Compound & Space group & experimental value & Method & Remark & Result \\
\hline
Ba2YCoO5 & P21/c & - & r2SCAN+U & - & maximum magnetic moment on an individual atom 2.78 μB; magnetic polarization J 0.00 T; lowest energy among non-FM spin configurations, referenced to FM -4 meV per magnetic atom \\
Cu2MnS2 & C2, no. 5 & - & r²SCAN & - & maximum magnetic moment on an individual atom 4.11 μB; magnetic polarization J 0.00 T; lowest energy among non-FM spin configurations, referenced to FM -147 meV per magnetic atom \\
Cu2FeAlO4 & Pmn2_1, no. 31 & - & r2SCAN+U & the magnetic order is undecided & maximum magnetic moment on an individual atom 3.76 μB; magnetic polarization J 0.63 T; lowest energy among non-FM spin configurations, referenced to FM 1 meV per magnetic atom \\
ordered Hf0.8Ti0.2O & P31m, no. 157 & - & r2SCAN+U & - & maximum magnetic moment on an individual atom 0.86 μB; magnetic polarization J 0.00 T; lowest energy among non-FM spin configurations, referenced to FM -98 meV per magnetic atom \\
WCo2 & I4/mmm, no. 139 & - & r²SCAN & - & maximum magnetic moment on an individual atom 1.35 μB; magnetic polarization J 0.00 T; absolute DOS spin polarization at EF 0.00 %; lowest energy among non-FM spin configurations, referenced to FM -53 meV per magnetic atom \\
ZnMn2TaON3 & Cm & - & HSE06 & - & maximum magnetic moment on an individual atom 3.93 μB; magnetic polarization J 0.00 T; lowest energy among non-FM spin configurations, referenced to FM -180 meV per magnetic atom \\
FeTi6TaO16 & C2/m, no. 12 & - & r2SCAN+U & - & maximum magnetic moment on an individual atom 4.02 μB; magnetic polarization J 0.00 T; lowest energy among non-FM spin configurations, referenced to FM -2 meV per magnetic atom \\
MgNi10V2O16 & R-3m & - & r2SCAN+U & the magnetic order is undecided & maximum magnetic moment on an individual atom 1.68 μB; magnetic polarization J 0.33 T; lowest energy among non-FM spin configurations, referenced to FM -84.4 meV per magnetic atom \\
Ba3CdCo2O6 & C2, no. 5 & - & r2SCAN+U & - & maximum magnetic moment on an individual atom 2.40 μB; magnetic polarization J 0.00 T; lowest energy among non-FM spin configurations, referenced to FM -39 meV per magnetic atom \\
CeTiN2 & C2/m, no. 12 & - & r²SCAN & the magnetic order is undecided & maximum magnetic moment on an individual atom 0.09 μB; magnetic polarization J 0.03 T; absolute DOS spin polarization at EF 12 %; lowest energy among non-FM spin configurations, referenced to FM 0.0 meV per magnetic atom \\
BiCoNbO5 & Pbam, no. 55 & - & r2SCAN+U & - & maximum magnetic moment on an individual atom 2.59 μB; magnetic polarization J 0.00 T; lowest energy among non-FM spin configurations, referenced to FM -0.6 meV per magnetic atom \\
iron(II) oxide & I-4m2, no. 119 & FeO (Fm-3m): ordered moment = 4.03 μB (for Fe, for the composition Fe₀.₉₉O, at 8 K, by neutron diffraction, on a powder) & r2SCAN+U & - & maximum magnetic moment on an individual atom 3.30 μB; magnetic polarization J 0.00 T; lowest energy among non-FM spin configurations, referenced to FM -127 meV per magnetic atom \\